Simulation summary

Compound	Symmetry	Case	expt.	Functional	Result
wolfram (W)	Im-3m, No. 229	-	a = 3.16 Å (bcc, pyrolytic deposit), density = 19.1 g/cm³ (given as specific gravity)	GGA-PBEsol	lattice constant a 3.153 Å; density 19.48 g/cm³; mean distance to the nearest neighbour 2.730 Å; mean distance from W to its 8 nearest neighbours 2.730 Å
body-centered cubic elemental potassium	-	-	shear modulus = 1.3 GPa (bcc), Young's modulus = 3.5 GPa (bcc, 83 K), C11 = 3.71 GPa (single crystal), C12 = 3.1 GPa (bcc, 298 K), C44 = 1.88 GPa (single crystal)	GGA-PBEsol	density of states within about 0.4 eV of the Fermi level 0.764 states/eV per atom; shear modulus (Hill average) 1.26 GPa; Young's modulus (Hill average) 3.40 GPa; elastic constant C11 4.14 GPa; elastic constant C12 3.49 GPa; elastic constant C44 2.84 GPa
3C-carborundum	-	at p = 2 GPa	SiC (F-43m) at ambient pressure: volume = 10.35 Å³/atom (diffraction)	r²SCAN	volume 10.2 Å³ per atom
WTiN	Pmn21	-	-	PET-OMat-S (machine-learned potential)	volume 12.2 Å³ per atom